Simulation summary

RbNbO3 in R3m; DFT-LDA; average volume per atom: 12.9 Å3/atom [expt.: RbNbO3 (P-1): volume 17.24 Å³/atom (diffraction)]
BiSbSeTe2 in R-3m; SCAN+rVV10 (remark: doubtful: the gap is so narrow that the bands may be crossed or inverted); theoretical E<sub>g</sub> (direct): 0.068 eV
K2Li2HfTe4 in C222; DFT (PBEsol); theoretical E<sub>g</sub> (direct): 1.578 eV
YTaN2O in Ima2; r2SCAN-L; average volume per atom: 12.4 Å3/atom
Zr3BC3 in P4/mmm; DFT (r2SCAN); electrical resistivity at 300 K: 26.4 μΩ cm
trigonal MgTlO<sub>6</sub>I in P312; hybrid DFT (HSE06); E<sub>f</sub>: -0.92 eV atom⁻¹
cubic perovskite CsYbCl3 in Pm-3m, +0.8% uniaxial strain along [110]; DFT (PBEsol) (remark: doubtful); average volume per atom: 29.7 Å3/atom
HfNb2N3 in P-6m2; PET-MAD-S 1.6 (machine-learned potential); bulk modulus K: 247 GPa